DFT results

We ran r2SCAN+rVV10 on LiIn2SbSe2 (I-4m2) and found that its volume is 28.6 Å³ per atom.

We ran r²SCAN on HfW₂N (hafnium tungsten nitride) (P4/nmm) and found that its density is 16.74 g/cm³, its energy above competing phases is 70 meV/atom, its cohesive energy is 7.66 eV/atom and its states at Fermi level is 0.46 per eV per atom.

When CsScBrCl₂ (Cmcm) is calculated with r2SCAN+rVV10, from the optical spectrum, the plasma energy of the free electrons is 2.10 eV.

When ZnSi₂O₅ (Cccm) is calculated with r²SCAN, the density is 2.89 g/cm³, the energy above competing phases is 36 meV/atom and the cohesive energy is 5.78 eV/atom.

When wurtzite GaP (P6₃mc) is calculated with HSE, the calculated band gap is 2.13 eV. In the lab, GaP (P63mc) shows a band gap of 2.19 eV (nanostructure, film, 10 K, photoluminescence excitation).

When Pb₄Ta₅Te₂Se₈ (R3m) is calculated with r2SCAN+rVV10, the volume is 24.7 Å³ per atom.

When HfSeS (P3m1) is calculated with r²SCAN, the energy of formation is -1.68 eV per atom.

We ran r2SCAN, of the electrons alone, at long wavelengths on PbBeGeO₄ (I4̄) and found that its refractive index is 1.980 and its birefringence is 0.036.

We ran r²SCAN on BaSiS3 (P63/mmc) and found that its volume is 22.4 Å³ per atom.

When Lu2ZrH2O4 (I4/mmm) is calculated with r²SCAN, the static permittivity is 26.8.

We ran r²SCAN on intermetallic LiAu₂ (Fd3̄m) and found that its energy of formation is -0.33 eV per atom.

When Pb₂(I₂)(CO₃)₂ (P2₁/c) is calculated with HSE, the calculated band gap is 1.51 eV.